First-principles data

With PET-OMAD-S (machine-learned potential), we obtain for Ti₃Rh₄In (C2/m, #12) an average volume per atom of 15.0 A^3/atom.
Calculations on Ba2Sr2HfTiS8 (Amm2) with GGA-PBEsol yield an average volume per atom of 24.9 A^3/atom.
Calculations on CdTaNbO₆ (Cm, #8) with r²SCAN yield an average volume per atom of 13.4 A^3/atom.
With PET-OMat-S (machine-learned potential), we obtain for BaHo₂PdO₅ (P4/mbm, #127) an average volume per atom of 14.0 A^3/atom. Experiment gives it a volume of 13.84 Å³/atom (diffraction).
Calculations on Na₃Ba₂SrAsSb₂ (Amm2, #38) with GGA-PBEsol yield an average volume per atom of 31.8 A^3/atom.
Calculations on hexagonal Ti₃Sn with PET-MAD-S 1.6 (machine-learned potential) yield an average volume per atom of 18.0 A^3/atom.
Calculations on LaYPt₂ (Amm2, #38) with r²SCAN yield an average volume per atom of 23.7 A^3/atom.
With MACE-MPA-0 (machine-learned potential), we obtain for CaCu5-type YCo₅ an average volume per atom of 13.8 A^3/atom. As measured, it has a volume of 14.02 Å³/atom (diffraction).